Task: estimate the r²SCAN result for CuCoAl2 in Fm-3m.
Answer: average volume per atom 12 A^3/atom

Q: What does rev-vdW-DF2 give for trigonal NbMoSe3Te in P3m1?
A: The formation energy is -0.6 eV atom⁻¹.

Q: What does PET-OMat-S (machine-learned potential) give for monoclinic CoNiSb6 in C2/m (+2% (001) biaxial strain, out-of-plane dimension fixed)?
A: The strain energy is 10.55 meV/atom and the average in-plane stress (tensile positive) is 3.336 GPa.

Task: estimate the r²SCAN result for rock salt LiCl in Fm-3m ((110) biaxial strain, ε = +1.5%).
Answer: average volume per atom 17 A^3/atom
Experimentally, unstrained LiCl (Fm-3m) has a volume of 17.00 Å³/atom (diffraction).

Task: estimate the MACE-MPA-0 (machine-learned potential) result for orthorhombic Fe2RhCo in Cmmm ((100) biaxial strain, ε = +1.5%).
Answer: average volume per atom 13 A^3/atom

Q: What does PBE give for orthorhombic MgV2O4 in Imma?
A: The maximum first-shell V–neighbour separation r_max is 2.060 Å.

Q: What does revTPSS give for rhombohedral HfTa3N4 in R-3m (remark: doubtful: it includes the strain energy of another functional's geometry)?
A: The formation energy is -1.2 eV atom⁻¹.

Q: What does PBEsol+U give for tetragonal BaTiO3 in P4mm (external pressure of 8 GPa) (remark: doubtful)?
A: The calculated lowest direct band-gap energy E_dir is 2.239 eV.
In experiments on BaTiO3 (P4mm) at ambient pressure, the smallest direct gap is 3.05 eV (298 K, optical absorption).

Q: What does MACE-MPA-0 (machine-learned potential) give for orthorhombic AlIn3Sb2Bi2 in Fmm2 (uniaxially strained by -1% along [010])?
A: The average volume per atom is 32 A^3/atom.

Q: What does LDA give for trigonal CdZnO2 in P3m1 (-1.5% (0001) biaxial strain, out-of-plane dimension fixed)?
A: The strain energy is 5.282 meV/atom and the average in-plane stress (tensile positive) is -4.308 GPa.

Q: What does PBEsol give for cubic RhSn in P213 (remark: doubtful)?
A: The average DOS within approximately ±0.2 eV of the Fermi level is 0.249 states/eV per atom.

Q: What does PBE give for hexagonal Ru9Pt in P-6m2?
A: The average DOS within approximately ±0.2 eV of the Fermi level is 0.862 states/eV per atom.

Q: What does PBEsol give for Li4NbO4 in I4/m (+3% uniaxial strain along [100], other dimensions held) (remark: doubtful)?
A: The average DOS within approximately ±0.2 eV of the Fermi level is 0.029 states/eV per atom.

Q: What does PBE0@PBE give for CdZn3O4 in Cm (+2.4% biaxial strain in the (001) plane)?
A: The calculated VBM–CBM gap is 2.6 eV.
In the lab, CdZn3O4 (alloy, P63mc) shows a band gap of 2.46 eV (film, near-band-edge luminescence).

Q: What does PET-OMat-S (machine-learned potential) give for rhombohedral MoCo in R-3m ((0001) biaxial strain, ε = +1.5%)?
A: The average volume per atom is 14 A^3/atom.

Task: estimate the PBE+D3(BJ) result for trigonal TaSn2S3Se3 in P3m1.
Answer: lattice parameter along the a axis 3.626 Å, unit-cell edge length c 17.79 Å, density 6.157 g cm⁻³, ⟨d_NN⟩ 2.602 Å, shortest Ta nearest-neighbour distance 2.627 Å and maximum first-shell Ta–neighbour separation r_max 2.629 Å

Q: What does PBE give for cubic C in Fd-3m?
A: The compression modulus is 435 GPa.
Measurements on it find a bulk modulus of 442 GPa (diamond).

Q: What does rVV10 give for monoclinic GeWS2Se2 in Cm?
A: The density is 5.852 g cm⁻³, the ⟨d_NN⟩ is 2.427 Å, the lattice parameter along the a axis is 13.25 Å, the unit-cell edge length b is 3.518 Å, the unit-cell edge length c is 6.643 Å and the ∠(a, c) of the conventional cell is 118.7 degrees.

Q: What does PET-OMAD-S (machine-learned potential) give for NaLiTaNbO6 in R3 (+1.5% biaxial strain in the (11-20) plane)?
A: The average volume per atom is 12 A^3/atom.

Q: What does AM05+SOC give for cubic SnGe in F-43m (remark: doubtful: it includes the strain energy of another functional's geometry)?
A: The relative total energy (R-3m phase taken as zero) is -78.07 meV/atom.

Task: estimate the rigid-ion Morse (force field) result for Sn3SiO8 in C2/m.
Answer: average volume per atom 11 A^3/atom

Task: estimate the SCAN result for rhombohedral AlBN2 in R3m (uniaxially strained by +0.5% along [0001]).
Answer: conduction-band effective mass 0.42 m₀

Task: estimate the PBE result for monoclinic CoFe3B4 in Pm (-3.6% (010) biaxial strain, out-of-plane dimension fixed).
Answer: calculated VBM–CBM gap 0.0 eV

Task: estimate the PBEsol result for rhombohedral LaYB6C6 in R3m.
Answer: lattice parameter along the a axis 6.132 Å, unit-cell edge length c 12.47 Å, density 4.476 g cm⁻³ and ⟨d_NN⟩ 1.665 Å

Q: What does PBE give for cubic ZrZn3 in Pm-3m?
A: The average DOS within approximately ±0.2 eV of the Fermi level is 0.678 states/eV per atom, the average electron speed at the Fermi level is 4.245 10⁵ m/s, the polycrystalline shear modulus in the Voigt-Reuss-Hill approximation is 45.71 GPa, the E_VRH is 118.3 GPa, the elastic stiffness constant C11 is 127.7 GPa and the elastic stiffness constant C12 is 79.49 GPa.

Task: estimate the PBEsol result for hexagonal Ti5Ge3 in P63/mcm (uniaxially strained by +1.5% along [0001]).
Answer: average DOS within approximately ±0.4 eV of the Fermi level 0.757 states/eV per atom, strain energy 2.780 meV/atom and axial stress under uniaxial loading (tensile positive) 3.685 GPa

Task: estimate the HSE06 result for tetragonal PbHfO2S in P4/mmm (external pressure of 9 GPa).
Answer: calculated lowest direct band-gap energy E_dir 1.774 eV

Q: What does SevenNet-0 (machine-learned potential) give for spinel CuNi2S4?
A: The lowest optical-branch frequency at the BZ center (negative for an imaginary mode) is 80.83 cm^-1.

Q: What does PBE give for orthorhombic WMoGeSi3 in Amm2 ((100) biaxial strain, ε = +1%) (remark: doubtful)?
A: The average DOS within approximately ±0.2 eV of the Fermi level is 0.119 states/eV per atom.

Q: What does GLLB-SC give for trigonal In2GaP3 in P3m1 (+1.5% (0001) biaxial strain, out-of-plane dimension fixed)?
A: The conduction-band effective mass is 0.10 m₀.

Task: estimate the rev-vdW-DF2 result for AlB2-type YB2 in P6/mmm.
Answer: elastic Debye temperature θ_D 780.6 K

Task: estimate the PBEsol result for α-Li2O ((111) biaxial strain, ε = +0.8%).
Answer: lattice parameter along the a axis 4.603 Å, density 2.035 g cm⁻³, ⟨d_NN⟩ 1.978 Å, shortest O nearest-neighbour distance 1.978 Å, maximum first-shell O–neighbour separation r_max 1.998 Å and strain component in the direction normal to (111) -0.446 %
Experimentally, unstrained Li2O (Fm-3m) has a = 4.614 Å (diffraction) and a density of 2.02 g/cm³.